Computed values

Ba₂AuCu [Fm3̄m, #225] by SevenNet-l3i5 (machine-learned potential) => shear modulus (VRH average) 9.08 GPa, Hill Young's modulus EH 24.16 GPa, C11 41.58 GPa, C12 14.84 GPa, C44 6.98 GPa, νH 0.331
RuIr [P6̄m2, #187] by HSE06 hybrid DFT (remark: doubtful: it includes the strain energy of another functional's geometry) => enthalpy of formation -0.01 eV atom⁻¹
BaCaPt₂O₆ [Amm2, #38] by r2SCAN+D3(BJ)-ATM => static dielectric constant 13.8
CaO₂ (calcium dioxide) [Cmcm, #63] by HSE06 hybrid DFT => volume per atom 14.2 A^3/atom
CdF₂ (cadmium difluoride) [P4₂/mnm, #136] by GGA-PBEsol => ε∞ (isotropic average) 2.641, n∞ (orientational average) 1.625, extraordinary minus ordinary refractive index 0.044 [measured: CdF2 (fluorite, Fm-3m): electronic permittivity 2.4 (80 K), refractive index 1.576 (single crystal, at 589 nm)]
ScPtCu [I4mm] by GGA-PBEsol => C13 111.9 GPa, C33 253.5 GPa, C44 54.65 GPa, polarization-averaged intraband plasma energy 4.458 eV, ωp (basal plane) 4.368 eV, intraband plasma energy for polarisation parallel to the c axis 4.632 eV
Zn5OSe4 [I-4m2] by optB86b-vdW => hole effective mass (harmonic mean over directions) 0.212 m0
SrCaBiBr [R3m] by GGA-PBEsol => lowest q = 0 optical phonon frequency ν_opt (minus sign if imaginary) 52.09 1/cm
SeOF₂ (seleninyl difluoride) [P2₁/m, #11] by r2SCAN+D3(BJ) => volume per atom 15.7 A^3/atom [measured: SeOF2 (Pca21): volume 16.44 Å³/atom (diffraction)]
MgCdHg₃S₅ [R3m, #160] by PET-OMat-S (machine-learned potential) => compression modulus 51 GPa
Mo2IrRh [I4/mmm] by GGA-PBEsol => volume per atom 14.4 A^3/atom
Na₈Se₃O [Pm3̄m, #221] by GGA-PBEsol => effective mass of electrons 0.24 m0
BaSr₂CaS₄ [Cmmm, #65] by r2SCAN+D3(BJ)+SOC => volume per atom 27.3 A^3/atom
RuIr₅ [Cmmm, #65] by SevenNet-l3i5 (machine-learned potential) (remark: without LO-TO splitting) => highest-frequency Γ mode without LO–TO splitting 222 1/cm
Mg₂SiTe₄ [I4̄2m, #121] by GLLB-SC (remark: doubtful) => hole effective mass (harmonic mean over directions) 1.011 m0
Cs2CuAuBr6 [I4/mmm] by r2SCAN meta-GGA => volume per atom 33.0 A^3/atom
Mg₃CdO₄ [P4/nmm, #129], cell parameters taken from Mg₃ZnO₄ by r2SCAN meta-GGA => mean NN distance 2.020 Å, avg. NN distance at the Cd site (6 neighbors) 2.158 Å
Mg2Zn2STe2Se [Pm] by r2SCAN meta-GGA => average nearest-neighbor distance around Te (CN = 4) 2.700 Å, average nearest-neighbor distance around Se (CN = 4) 2.528 Å
VAgGa₂ [P4/mmm, #123] by r2SCAN+D3(BJ)-ATM => volume per atom 14.9 A^3/atom
Y₆SnGeC₂ [Fm3̄m, #225] by PET-OMat-S (machine-learned potential) => shear sound speed (polycrystalline) 3.398 km/s, Debye temperature from elastic constants 393.2 K
SrCaHf₂O₆ [Pmc2₁, #26] by LMBJ (remark: doubtful) => hole effective mass (harmonic mean over directions) 5.115 m0
CuInTe₂ (copper indium ditelluride) [R3m, #160] by PET-MAD-S 1.6 (machine-learned potential) => E − E(I4̄2d) 43.58 meV per atom
In2ZrF6 [C2/m] by HISS => theoretical minimum vertical band gap 4.053 eV
Ba₂IrBiO₆ [P1̄, #2] by HSEsol => magnetic moment 0.20 Bohr magnetons per atom